Crystal  Symmetry  Case  Method  Remark  Result  experimental value
Er$_2$FeGa$_8$ (001) surface  P4/mmm  -  RPBE  -  adsorption energy of N by RPBE -0.35 eV  -
Hg$_2$Te$_3$Zn  Cc  C interstitial defect (C$_\text{i}$)  r²SCAN+rVV10  -  volume that one added C atom takes up -0.4 Å³; change of the cell's net moment with one C atom added 0.00 μB  -
Ti6MoRh5  Cmmm  (021) surface  r2SCAN  -  surface energy 2.22 J/m2  -
Ba2CdCl6  P21/c  -  r²SCAN+rVV10  -  energy of formation -2.48 eV/atom  -
BaMg2F6  P4/mmm  (201) surface  r2SCAN  -  surface energy 0.66 J/m2  -
AuSnTi$_6$ (210) surface  Pm$\bar{3}$  -  r2SCAN  -  surface energy 1.87 J/m2  -
Cr$_3$Te$_8$Ti  R$\bar{3}$m  -  r²SCAN+rVV10  -  energy of formation -0.46 eV/atom  -
La3Pt2Zn3  Cmcm  (001) surface  r2SCAN  -  surface energy 0.91 J/m2  -
B$_2$CoMn$_2$  Cmmm  -  r2SCAN  -  largest atomic moment 2.71 μB; magnetisation 1.76 T; size of the spin polarisation at Fermi level 53 %; lead of parallel spins over the best other order 52 meV per magnetic atom  -
Nb$_{10}$O$_{47}$Sr$_{22}$  P1  -  r2SCAN  -  energy of formation -3.12 eV/atom  -
HgB2C8N8  P-3m1  -  HSE06+D3  -  net moment 0.00 μB/atom  -
N$_4$TaTi$_4$  I4/m  -  PBEsol  -  density 7.57 g/cm³; energy above competing phases 35 meV/atom; states at Fermi level 0.43 per eV per atom  -
Cu$_2$In$_2$S$_3$Te  C2  O interstitial defect (O$_\text{i}$)  the study of a defect (r²SCAN, against HSE06's band edges)  -  defect's formation energy in mid-gap, under the growth that favours it 1.76 eV; interstitial's formation energy in mid-gap, from its element -0.47 eV  -
Bi2(SeO3)2(SeO4)  C2/c  -  HSE06  -  volume 15.6 Å³/atom  volume 14.59 Å³/atom (173 K, diffraction)
B2 AlNi (110) surface  -  -  RPBE  on (110), O next to Al, H to Ni  barrier to splitting gaseous H2O in RPBE 0.43 eV; barrier to splitting adsorbed H2O in RPBE 0.58 eV; transition-state energy for splitting H2O in RPBE 0.43 eV; energy of H2O's fragments side by side in RPBE -0.44 eV  -
tetragonal Heusler FeRh$_2$Sn  -  -  r2SCAN  -  density 10.56 g/cm³; energy above competing phases -20 meV/atom; cohesive energy 5.06 eV/atom; states at Fermi level 0.26 per eV per atom  -
Ti2Sn3O10  P-421m  -  HSE06  -  calculated least direct gap 3.42 eV; calculated band gap with spin-orbit coupling 3.42 eV  -
Bi$_2$Cs$_2$Pb  Ibam  -  r²SCAN+rVV10  -  calculated least direct gap 0.43 eV; calculated band gap with spin-orbit coupling 0.00 eV  -
CaGa$_4$O$_7$  C2/c  -  r2SCAN  or more  hole mass in the heaviest direction 50 mₑ  -
Ga$_2$La$_8$O$_{19}$Ti$_2$  P$\bar{1}$  -  r2SCAN  -  shear modulus 50 GPa; Young's modulus 131 GPa  -
chalcopyrite AgAlS2  I-42d  -  HSE06  -  calculated band gap 3.17 eV  band gap 3.13 eV (single crystal, room-temperature gap)
Sr2CaP4  Fdd2  -  r2SCAN  -  net moment 0.00 μB/atom  -
P$_2$Ru$_3$Sc$_3$Si  P$\bar{6}$2m  -  r2SCAN  -  shear modulus 107 GPa; Young's modulus 268 GPa  -
LaPd2Al2  P4/nmm  (201) surface  r²SCAN+rVV10  -  work function 3.64 eV  -